When AgAuBi8 [C222] (on the lattice of AgAuSn8) is calculated with rVV10, the computed energy band gap is 0.0 eV.

When Pt5NiAs [P4/mmm] is calculated with r²SCAN+rVV10, the volume per atom is 15 A^3/atom.

When Be2S4TeZn3 [R3m, no. 160] is calculated with r²SCAN, the volume per atom is 19 A^3/atom.

We ran LDA+U on In2NiO4 [Imma, no. 74] and found that its total magnetic moment per atom is 0.3 μ_B/atom.

We ran BEEF-vdW on Nb2Se8VW [Pmm2, no. 25] (remark: doubtful) and found that its total magnetic moment per atom is 0.2 μ_B/atom.

When PtS6TiV [Cm, no. 8] (ε_biax = -3% in the (010) plane) is calculated with LDA, the computed energy band gap is 0.0 eV.

We ran LAK on ordered SrNi2Mg1.5Zn1.5 [P6/mmm, no. 191] and found that its DOS within ~0.4 eV of E_F is 0.493 states/eV per atom.

We ran r²SCAN+D3(BJ) on C4H12Al2B12Cl12 [P21/c, no. 14] (under 1 GPa pressure) and found that its computed energy band gap is 3.5 eV.

We ran rev-vdW-DF2 on Au2SiO3 [P21/m] (remark: doubtful) and found that its harmonic average of the effective mass of holes over crystal directions is 1.499 m0.

When Sr2GeS3 [C2/c] is calculated with HSE06, the harmonic average of the effective mass of holes over crystal directions is 1.149 m0.

We ran r²SCAN+D3(BJ) on HfMgO3 [P4mm, no. 99] and found that its mass density is 6.213 g/cm3, its mean NN distance is 2.004 Å, its unit-cell parameter a is 3.953 Å, its unit cell dimension c is 4.290 Å and its average distance from the Hf site to its 5 nearest neighbors is 2.011 Å.

When F3NaZn [R3c, no. 161] is calculated with HSE06, the computed energy band gap is 6.2 eV.

We ran PET-OMat-S (machine-learned potential) on ordered Ba0.25Sr0.5Ca0.25S [Cmmm, no. 65] (ε_biax = -2% in the (001) plane) and found that its volume per atom is 27 A^3/atom.

When Ca5Cd4Sn [P4/mmm, no. 123] is calculated with r²SCAN, the mass density is 4.595 g/cm3, the mean NN distance is 3.296 Å and the average distance from the Cd site to its 14 nearest neighbors is 3.519 Å.

When Cd2MgSSe2 [P3m1, no. 156] is calculated with HSE06, the computed smallest valence-to-conduction band gap at the same k-point is 1.776 eV.

When CoGa4Mn3 [P4/mmm, no. 123] (ε_biax = +1% in the (110) plane) is calculated with PBEsol, the unit-cell parameter a is 2.723 Å, the unit cell dimension c is 13.75 Å, the mass density is 8.189 g/cm3, the mean NN distance is 2.549 Å, the minimum first-shell distance around Ga is 2.461 Å and the longest Ga–X distance (X = first-shell neighbor) is 2.723 Å.

We ran LDA on YPd2Bi [Pm-3m] (remark: doubtful: it includes the strain energy of another functional's geometry) and found that its formation enthalpy is -0.6 eV per atom.

We ran PBEsol on L21 GaIr2Mn and found that its volume per atom is 14 A^3/atom.

We ran PBEsol on AlLaZn3 [I4mm, no. 107] (under 2 GPa pressure) and found that its volume per atom is 19 A^3/atom.

We ran r²SCAN on Ba3Sb2Si2 [Immm, no. 71] and found that its volume per atom is 35 A^3/atom.

We ran mBJ on Cd4SSe2Te [Pmm2] (at 2 GPa) and found that its average electron effective mass is 0.18 m0.

We ran HSE06 on PtS3SnTe [P3m1, no. 156] (uniaxial [11-20] strain of -1.6%) and found that its computed energy band gap is 0.0 eV.

As measured, F5FeRb2 (Pnma) has a volume of 16.48 Å³/atom (diffraction). When F5FeRb2 [P4/mmm, no. 123] is calculated with PBEsol, the volume per atom is 19 A^3/atom.

When B4Co3Fe4Pt [Amm2, no. 38] is calculated with PET-OMat-S (machine-learned potential) (remark: without LO-TO splitting), the top zone-centre optical mode is 537 1/cm.

When B5Bi2P2Sb [R3m, no. 160] is calculated with r²SCAN, the volume per atom is 16 A^3/atom.

When In2Al4AsPSb4 [Cm] is calculated with r²SCAN (remark: doubtful: the gap is so narrow that the bands may be crossed or inverted), the computed energy band gap is 0.1 eV.

When AlNF [C2/m] (on the lattice of InNF) is calculated with LDA, the average electron effective mass is 0.63 m0.

When BeSe2 [Pnnm, no. 58] (under 4 GPa pressure) is calculated with PBE0, the volume per atom is 17 A^3/atom.

We ran SevenNet-0 (machine-learned potential) on Ge2Ni2PdPt [P4mm, no. 99] and found that its volume per atom is 14 A^3/atom.

We ran PBEsol on YAuPd4 [F-43m] and found that its B_0 is 159 GPa.

We ran r²SCAN on CaO5Te2 [C2/c, no. 15] and found that its harmonic average of the effective mass of holes over crystal directions is 2.197 m0.

We ran PBEsol on ordered Mg0.25Cd0.25Zn0.5O [Pm, no. 6] (remark: doubtful) and found that its mean long-wavelength refractive index is 2.268.